1. YScAsSe [R3m]: r²SCAN density of states N(E) averaged over approximately EF ± 0.4 eV 0.458 states/eV per atom
2. Bi₂OS₂ [Cmc2₁]: GW (G0W0 from r²SCAN) median optical transition energy 4.485 eV
3. MgCr₃VS₈ [R3m], Pb atom occupying a Cr lattice site (Pb_{Cr}), 1 of 6 replaced: r²SCAN a 7.255 Å, c-axis lattice parameter 17.08 Å, mean distance between the dopant and its 6 nearest neighbours 2.663 Å, change in average atomic volume 4.798 %
4. Mo2C [Pnnm]: GGA-PBEsol atomic volume 12.2 A^3/atom
5. V₉Ir [C2/m], (110)-oriented surface, thickness t = 7.9 Å: r²SCAN+SOC vacuum work function 4.22 eV
6. SrLaPSe [R3m], neutral P vacancy, 28-atom cell: GGA-PBEsol avg. 1NN radial relaxation around the defect (+ outward, − inward) 0.113 Å, largest atomic shift in the host crystal 0.148 Å
7. HfAuAl [P-6m2], (11-20)-oriented surface, thickness t = 8.8 Å: r²SCAN density of states N(E) averaged over approximately EF ± 0.2 eV 0.835 states/eV per atom
8. Ca₂TeCl₂ [P-3m1]: GGA-PBEsol bulk modulus K 38 GPa
9. LaNiSb [P6₃/mmc], (11-20)-oriented surface, thickness t = 4.4 Å: PBEsol+DMFT largest long-lived d-shell local moment in the paramagnetic state 0.000 μ_B, largest equal-time local magnetic moment of any d shell 0.953 μ_B
10. Sc₂Zn₂Al [P4/mbm], (100)-oriented surface, thickness t = 10.1 Å: r²SCAN vacuum work function 3.35 eV
11. ordered Hg₀.₅Zn₀.₅S₀.₇₅Te₀.₂₅ [Pm], Sb atom occupying a S lattice site (SbS) (site 3 of 6), 1 of 12 replaced: r²SCAN+SOC computed gap between the highest occupied and lowest unoccupied levels 0.000 eV
12. CaMg3Cu3 [P63/m], (0001) surface, 10.6 Å film: SG4 (remark: doubtful: it includes the strain energy of another functional's geometry) surface energy per unit area 0.94 J m⁻²
13. BeAg₂SnTe₄ [I-42m], Hg atom occupying an Ag lattice site (HgAg), 1 of 8 replaced: HSE06 (remark: doubtful: the average over energy may be far from the value at the Fermi level itself, and can even change the other way) density of states N(E) averaged over approximately EF ± 0.4 eV 0.150 states/eV per atom
14. Ba₂LaRuO₆ [R-3]: mTASK max. atomic spin moment ms 2.260 μ_B; vs experimental value: Ba2LaRuO6 (P-1): ordered moment 1.96 μB (powder, for Ru, neutron diffraction)
15. Cd₂HgTe₃ [Cmc2₁], (100)-oriented surface, thickness t = 13.8 Å: GGA-PBEsol CBM depth below vacuum 4.15 eV
16. PrTlMo₂O₈ [P4/nnc], W atom occupying a Mo lattice site (WMo), 1 of 4 replaced: GGA-PBEsol (remark: doubtful) computed gap between the highest occupied and lowest unoccupied levels 0.037 eV
17. Sr3Ga3Ge2TaO14 [P321], Sn substituting for Ga, 1 in 6: GGA-PBEsol energy of substitution 2.31 eV
18. K2CdPbO4 [P2/m], neutral K vacancy (site 1 of 2), 32-atom cell: r²SCAN net spin magnetic moment per cell 1 μ_B, max. atomic spin moment ms 0.163 μ_B
19. FeCo₂ [C2/m]: SOGGA density of states N(E) averaged over approximately EF ± 0.2 eV 0.927 states/eV per atom, spin polarisation in the vicinity of the Fermi level -67.48 %, max. atomic spin moment ms 2.605 μ_B
20. CaYRh4Sn2 [P-6m2], (11-20) surface, 8.9 Å film: r²SCAN+SOC computed bandgap 0.00 eV
21. K₈Au₂TeCl₅ [Cmmm], far configuration: LDA (remark: doubtful) computed largest energy gap near the Fermi level 2.876 eV, computed gap between the highest occupied and lowest unoccupied levels 0.000 eV
22. HfZrAg [I4mm], (100)-oriented surface, thickness t = 4.8 Å: HSE06 vacuum work function 3.60 eV
23. U₂O₂Te [I4/mmm], (101)-oriented surface, thickness t = 11.1 Å: GGA-PBEsol magnetic moment 1.19 μB/atom
24. SrMnPdAs₂ [I-4m2], (100)-oriented surface, thickness t = 8.3 Å: HSE06 computed bandgap 0.00 eV
25. alpha-CTa2 [P-3m1]: r²SCAN atomic volume 13.8 A^3/atom; vs experimental value: volume 13.77 Å³/atom (293 K, diffraction)
26. VCl₃ [P-31m], two-dimensional (2D) nanosheet, layer count 1: rVV10 vacuum work function 6.07 eV
27. La₃Ru [Pnma]: TASK density of states N(E) averaged over approximately EF ± 0.4 eV 0.923 states/eV per atom
28. ordered In₀.₈Ga₀.₂Te [Immm], (001)-oriented surface, thickness t = 10.8 Å: GGA-PBEsol vacuum work function 4.45 eV
29. SrSn2Te3 [P-3m1], (11-20) surface, 4.5 Å film: HSE06 ⟨dNN⟩ 2.962 Å, film thickness measured between the outermost atomic centers 2.215 Å, shortest interatomic contact 2.906 Å
30. Mo₃VSe₈ [P-6m2], neutral Mo-site vacancy (v_{Mo}) (site 2 of 2), supercell size: 36 atoms: HSE06 max. atomic spin moment ms 1.284 μ_B
31. FeTa₂O₆ [C2/m]: GGA-PBEsol atomic volume 12.1 A^3/atom; vs experimental value: FeTa2O6 (P42/mnm): volume 11.58 Å³/atom (diffraction)
32. trigonal Na3InCl6 [P-31c], (0001) surface, 12.4 Å film: HSE06 computed smallest direct gap 5.390 eV